Simulation summary

tetragonal BInN2 in P-4m2, at p = 3 GPa by HSEsol => theoretical band gap 2.0 eV
hexagonal BaHIO in P63mc, at p = 1.5 GPa by GW (G0W0 from r2SCAN) => theoretical band gap 6.2 eV
trigonal BeSeTeZn in P3m1 by DD-RSH-CAM => theoretical band gap 2.6 eV
monoclinic ordered MgSe0.75Te0.25 in Cm by r2SCANh+SOC => theoretical band gap 3.0 eV
AlB2-type titanium diboride in P6/mmm, -2.25% axial strain along [11-20] at fixed cross-section by MS1 => theoretical band gap 0.0 eV [experiment: unstrained TiB2 (P6/mmm): band gap = 0 eV (a metal, no gap)]
orthorhombic AsBr5CsRb in Imm2 by M06-SX => theoretical band gap 3.7 eV
In5P4Sb in I-4m2, -3% biaxial strain in the (001) plane by HSE12 => theoretical band gap 0.9 eV
monoclinic CaHfNa2Te4 in P2/m, biaxial ε∥ = -0.8%, (001) plane by HSE06 => theoretical band gap 0.8 eV
tetragonal BaMgSi in P4/nmm by HSE06 => theoretical band gap 0.0 eV
orthorhombic In3SbSe2 in Fmmm by HISS+SOC => theoretical band gap 0.0 eV
AlSb in F-43m, +1% biaxial strain in the (111) plane by HSE06 => theoretical band gap 1.7 eV [experiment: unstrained AlSb (cubic, F-43m): band gap = 1.62 eV (298 K)]
trigonal ordered In0.75Ga0.25As in P3m1 by HSE06 => theoretical band gap 0.3 eV [experiment: In0.75Ga0.25As (alloy, F-43m): band gap = 0.57 eV (12 K, band-to-band photoluminescence peak)]